At the PBEsol+DMFT level, FeCo2Ir2ZnGa2 (space group Fmm2) shows a computed band gap of 0.0 eV.
At the HSE06+D3 level, C6H10Cl4N4Pt (space group P-1) (at 2 GPa) shows a volume of 11 Å³/atom. When C6H10Cl4N4Pt (P-1) at ambient pressure is measured, the volume is 12.77 Å³/atom (293 K, diffraction).
According to MACE-MPA-0 (machine-learned potential), ScTaCo (space group P4/nbm) (remark: without LO-TO splitting) has a top optical phonon of 224 cm-1.
At the DFT-PBEsol level, the vanadium iron aluminum carbide V3FeAl2C2 (space group P3m1) (-2% biaxial strain in the (0001) plane) shows a density of states within about 0.2 eV of the Fermi level of 0.550 states/eV per atom, a spin polarisation near the Fermi level of -7.76 %, a largest spin moment on one atom of 1.315 μB, an energy relative to the unstrained cell of 10.84 meV/atom and a mean in-plane stress, positive in tension of -7.561 GPa.
At the TM level, HfTi2Te6 (space group P-31m) (-2.4% biaxial strain in the (0001) plane) (remark: doubtful: the average over energy may be far from the value at the Fermi level itself, and can even change the other way) shows a density of states within about 0.2 eV of the Fermi level of 0.455 states/eV per atom.
At the DFT-PBEsol level, the lanthanum iron aluminum oxide La2FeAlO6 (space group C2/m) (+3% biaxial strain in the (001) plane) (remark: doubtful) shows a hole mass (harmonic mean over directions) of 1.730 m_e.
At the LAK level, lacunar spinel Nb4GaS8 shows a computed band gap of 0.0 eV. When it is measured, the band gap is 0.13 eV (cubic lacunar spinel, single crystal, 300 K, infrared reflectivity).
At the DFT-HSE06 level, C12H28NiP2Se4 (space group P2_1/c) (at 4.5 GPa) shows a computed smallest direct gap of 3.025 eV.